Simulation summary

According to r2SCAN+U, monoclinic TaCuO<sub>3</sub> (No. 12) has a mean atomic volume of 13.8 Å³ per atom.
According to DFT-r2SCAN, orthorhombic Tl<sub>5</sub>Ho<sub>3</sub> (No. 63) has a mean atomic volume of 26.1 Å³ per atom.
According to DFT-r2SCAN, rhombohedral AlGa<sub>3</sub>O<sub>6</sub> (No. 148) has a mean atomic volume of 9.3 Å³ per atom.
At the DFT-r2SCAN level, hexagonal Hf<sub>4</sub>CdN<sub>3</sub> (No. 194) shows a mean atomic volume of 14.1 Å³ per atom.
According to DFT-HSE06, trigonal Al<sub>2</sub>CaGe<sub>2</sub>O<sub>8</sub> (No. 147) has a mean atomic volume of 13.8 Å³ per atom.
According to DFT-r2SCAN, orthorhombic Ir<sub>3</sub>W<sub>2</sub>B<sub>5</sub> (No. 44) has a mean atomic volume of 10.6 Å³ per atom.
At the DFT-r2SCAN level, Cu2CdSnSe2S2 (C2) shows a mean atomic volume of 22.8 Å³ per atom.
At the DFT-r2SCAN level, orthorhombic Al<sub>4</sub>Ag<sub>4</sub>Sc<sub>3</sub> (No. 71) shows a mean atomic volume of 18.9 Å³ per atom.
According to DFT-r2SCAN, orthorhombic GaZr<sub>4</sub>C<sub>2</sub> (No. 63) has a mean atomic volume of 16.5 Å³ per atom.
According to r2SCANh, Sr15PbIn16O40 (P1) has a mean atomic volume of 15.5 Å³ per atom.
At the DFT-r2SCAN level, orthorhombic diniobium nitride (Nb<sub>2</sub>N) (No. 62) shows a mean atomic volume of 13.5 Å³ per atom.
At the DFT-r2SCAN level, orthorhombic Al<sub>18</sub>Hf<sub>36</sub>N<sub>18</sub>S (No. 38) (no spin) shows a mean atomic volume of 15.4 Å³ per atom.
According to r2SCAN+rVV10, orthorhombic GaDy (No. 63) has a mean atomic volume of 23.3 Å³ per atom. In experiments on it, the volume is 24.02 Å³/atom (diffraction).
At the r2SCAN+rVV10 level, monoclinic ZnCa<sub>2</sub>AsN (No. 11) shows a mean atomic volume of 19.3 Å³ per atom.
According to r2SCAN+rVV10, tetragonal BiOCl (P4/nmm) has a mean atomic volume of 18.6 Å³ per atom. Measurements on it find a volume of 18.49 Å³/atom (293 K, diffraction).
According to r2SCAN+rVV10, orthorhombic thallium fluoride (TlF) (No. 57) has a mean atomic volume of 20.4 Å³ per atom. Experimentally, it has a volume of 21.68 Å³/atom (diffraction).
At the DFT-r2SCAN level, monoclinic GaIn<sub>3</sub>N<sub>4</sub> (No. 8) shows a mean atomic volume of 14.5 Å³ per atom.
According to DFT-PBEsol, cubic Ta<sub>3</sub>TiC<sub>4</sub> (No. 221) has a mean atomic volume of 10.7 Å³ per atom.
At the DFT-r2SCAN level, triclinic IrZr<sub>8</sub>Y<sub>7</sub>N<sub>16</sub> (No. 2) shows a mean atomic volume of 13.0 Å³ per atom.
According to DFT-r2SCAN, monoclinic Mn<sub>4</sub>CaSr<sub>7</sub>Ge<sub>8</sub>O<sub>4</sub>S<sub>24</sub> (No. 8) has a mean atomic volume of 23.4 Å³ per atom.
According to DFT-r2SCAN, cubic titanium trialuminide has a mean atomic volume of 15.5 Å³ per atom.
According to DFT-r2SCAN, double perovskite YBa<sub>2</sub>SbO<sub>6</sub> (No. 225) has a mean atomic volume of 15.0 Å³ per atom.
At the DFT-r2SCAN level, pyrochlore Mn<sub>2</sub>Er<sub>2</sub>O<sub>7</sub> shows a mean atomic volume of 10.8 Å³ per atom. Experiment gives it a volume of 10.94 Å³/atom (diffraction).
According to DFT-HSE06, orthorhombic BeSiAsP (No. 24) has a mean atomic volume of 17.7 Å³ per atom.
According to DFT-r2SCAN, rhombohedral MnMgLa<sub>2</sub>O<sub>6</sub> (No. 148) has a mean atomic volume of 11.6 Å³ per atom.
At the r2SCAN+rVV10 level, Pb23CoSn8Te32 (Cm) shows a mean atomic volume of 33.5 Å³ per atom.
According to DFT-r2SCAN, Sr3Rh8B6 (Fmmm) has a mean atomic volume of 14.0 Å³ per atom. When it is measured, the volume is 13.92 Å³/atom (diffraction).
At the r2SCAN+U level, orthorhombic Co<sub>2</sub>Ca<sub>3</sub>O<sub>7</sub> (No. 36) shows a mean atomic volume of 10.9 Å³ per atom.
According to DFT-r2SCAN, orthorhombic Mg<sub>2</sub>BO<sub>3</sub>F (No. 62) has a mean atomic volume of 9.6 Å³ per atom. Measurements on it find a volume of 9.69 Å³/atom (diffraction).
At the DFT-r2SCAN level, Sc2Mg2Ru (I4/mmm) shows a mean atomic volume of 20.6 Å³ per atom.
According to DFT-r2SCAN, half-Heusler PdYSb has a mean atomic volume of 23.7 Å³ per atom.
According to r2SCAN+rVV10, monoclinic CdKBr<sub>3</sub> (No. 15) has a mean atomic volume of 31.2 Å³ per atom.